crystal, space group, case, functional, calculated band-gap energy [eV], expt.
FeCl3, Pm-3m, at 4 GPa, SCAN, 1.11, -
ZrC, Fm-3m, on the lattice of TiC, revPBE, 0.00, -
ordered Ga0.5Al0.5N, "R3m, rhombohedral", -, DFT (LDA), 2.88, -
HgSO4, F-43m, -, GW (G0W0@PBEsol), 4.59, "HgSO4 (Pmn21): band gap = 4.13 eV (298 K, UV-Vis-NIR transmittance)"
WMo, Pmmm, -3% biaxial strain in the (100) plane, DFT-PBEsol, 0.00, -
GaInS3, "Cm, monoclinic", "ε_biax = +1.5% in the (010) plane, all other strains zero", r2SCAN+D4, 1.35, unstrained GaInS3 (P61): band gap = 2.73 eV (imaging spectroscopic ellipsometry)
c-zirconium oxide, -, -, GW (G0W0@PBE), 4.78, "band gap = 5.8 eV (cubic fluorite, indirect)"
PbGeSi14, "P-42m, tetragonal", -, DFT-HSE06, 0.59, -
AlB3N4, "Pmm2, orthorhombic", -, DFT-HSE06, 3.90, -
Pb2SeSO6, Pm, -, r2SCANh, 4.13, -
PtHfSi, "Pnma, orthorhombic", using the TiPtSi cell parameters, DFT-PBEsol, 0.00, -
CuAl2-type chromium diantimonide, "I4/mcm, tetragonal", alternating spin-up and spin-down (110) planes, rSCAN, 0.00, "CrSb2 (marcasite, Pnnm): band gap = 0.07 eV"
Ni6SbSe2, "I4mm, tetragonal", -, DFT (LDA), 0.00, -
cadmium zirconate, "R3c, rhombohedral", "ε_biax = +1% in the (10-10) plane, all other strains zero", HSE06@PBE, 4.05, -
silver(I) nitrate, "R3m, rhombohedral", -, PBEsol+D3(BJ), 1.48, -
AlIn2P3, "I-4m2, tetragonal", -, DFT-PBEsol, 1.27, -
ordered Sb0.5P0.5AsAl, "Imm2, orthorhombic", -, SCAN, 0.00, -
SnS2, Fd-3m, -, HSE06@PBE, 2.02, SnS2 (P-3m1): band gap = 2.31 eV
TaLaPb2O6, "R-3, rhombohedral", using the Ba2LaTaO6 cell parameters, HSE06@PBE, 4.19, -
FeNiB, Ima2, +3.6% biaxial strain in the (001) plane, DFT-PBEsol, 0.00, -
lanthanum gallium oxide, "Pm-3m, cubic", -, HSE06@PBE, 5.05, LaGaO3 (Pnma): band gap = 4.4 eV
B1 rubidium chloride, -, "(001) biaxial strain, ε = +1.5%", DFT-r2SCAN, 5.56, "unstrained RbCl (rocksalt, Fm-3m): band gap = 8.2 eV (80 K, direct, Γ15(3/2)-Γ1 interband threshold, optical absorption)"
H2SnMoO6, "R-3, rhombohedral", -, RPBE, 1.69, -
silicon dioxide, "C2/c, monoclinic", "under uniaxial strain of +3% in the [001] direction, other dimensions fixed", DFT-PBE, 5.42, unstrained SiO2 (phase not stated): band gap = 9.0 eV (indirect)